DFT results

Task: estimate the r2SCAN+D3(BJ) result for epsilon-InSe (P-6m2) (+1.2% biaxial strain in the (0001) plane).
Answer: atomic volume 30.0 Å³/atom

Q: What does PET-OMat-S (machine-learned potential) give for Cu2ZnSnS2Te2 (Fmm2) (at 4 GPa)?
A: The atomic volume is 23.1 Å³/atom.

Task: estimate the PBEsol result for BaRh2Sb (R-3m).
Answer: atomic volume 23.9 Å³/atom

Task: estimate the r2SCAN+D3(BJ) result for ZrSnS4 (P-3m1) (2 + 2 superlattice).
Answer: atomic volume 22.8 Å³/atom

Task: estimate the revTPSS result for Al6AsP3Sb2 (#156).
Answer: atomic volume 23.7 Å³/atom

Q: What does HSE03 give for ScMo5 (P4/mmm)?
A: The atomic volume is 16.3 Å³/atom.

Task: estimate the PET-OMat-S (machine-learned potential) result for Hg3Se7Zn4 (#146).
Answer: atomic volume 26.4 Å³/atom

Q: What does r2SCAN give for Cs2SrMg2S4 (C2/m) (+1.6% biaxial strain in the (001) plane)?
A: The atomic volume is 30.6 Å³/atom.

Task: estimate the HSE06 result for AlS4W (#12).
Answer: atomic volume 19.0 Å³/atom

Task: estimate the MACE-MPA-0 (machine-learned potential) result for AgAlS4Si (#82) (-0.5% biaxial strain parallel to (001)).
Answer: atomic volume 22.4 Å³/atom

Q: What does HSE06+D3 give for AlCl6Rh (#5)?
A: The atomic volume is 22.7 Å³/atom.

Q: What does PBEsol give for MoN3Y (#40) (-1.5% biaxial strain parallel to (010))?
A: The atomic volume is 14.1 Å³/atom.

Q: What does MACE-MPA-0 (machine-learned potential) give for MgRhNiIn (F-43m)?
A: The atomic volume is 15.6 Å³/atom.

Q: What does r2SCAN+SOC give for Cs2K3NaH4F2 (C2) (+1% biaxial strain in the (001) plane)?
A: The atomic volume is 23.6 Å³/atom.

Task: estimate the rVV10 result for HfS2Te2W (#187).
Answer: atomic volume 24.3 Å³/atom

Q: What does r2SCAN give for ClSbSr2 (#166)?
A: The atomic volume is 34.8 Å³/atom.

Task: estimate the PBEsol result for As4B3In (#115).
Answer: atomic volume 16.5 Å³/atom

Q: What does rev-vdW-DF2 give for RbScO2 (P63/mmc)?
A: The atomic volume is 14.6 Å³/atom.
In the lab, RbScO2 (P63/mmc) shows a volume of 14.63 Å³/atom (diffraction).

Q: What does rVV10 give for dichlorodifluoromethane (#43) (P = 6 GPa)?
A: The atomic volume is 15.0 Å³/atom.

Task: estimate the PBEsol result for Ir2Ti (#65).
Answer: atomic volume 14.3 Å³/atom

Task: estimate the r2SCAN result for wurtzite InP (P63mc).
Answer: atomic volume 25.7 Å³/atom
Experimentally, InP (F-43m) has a volume of 25.03 Å³/atom (diffraction).

Task: estimate the PBEsol result for AsGa2In2P3 (#160).
Answer: atomic volume 23.5 Å³/atom

Q: What does LDA give for 2H-WS2 (P63/mmc) (at 2 GPa)?
A: The atomic volume is 16.4 Å³/atom.
In experiments on WS2 (P63/mmc) at ambient pressure, the volume is 17.68 Å³/atom (diffraction).

Q: What does PBEsol give for LaTi2Ir2 (Fmmm)?
A: The atomic volume is 19.5 Å³/atom.

Q: What does PBEsol give for In3Ni3Rh3Sc2Y (#44)?
A: The atomic volume is 16.1 Å³/atom.

Task: estimate the LDA result for ScPdGa (P-6m2).
Answer: atomic volume 16.4 Å³/atom

Task: estimate the PET-OMAD-S (machine-learned potential) result for scandium(III) sulfide (#15).
Answer: atomic volume 20.4 Å³/atom

Task: estimate the PBEsol result for ordered La3Zn1.5Cd0.5 (#38).
Answer: atomic volume 27.4 Å³/atom

Task: estimate the PET-MAD-S 1.6 (machine-learned potential) result for TeSeO6 (R-3).
Answer: atomic volume 10.4 Å³/atom

Q: What does LDA give for AlSSi (#166)?
A: The atomic volume is 20.9 Å³/atom.

Task: estimate the MACE-MPA-0 (machine-learned potential) result for RhCd2 (P4/mmm).
Answer: atomic volume 21.9 Å³/atom

Q: What does r2SCAN give for AlGaLa6Zn4 (#139)?
A: The atomic volume is 26.7 Å³/atom.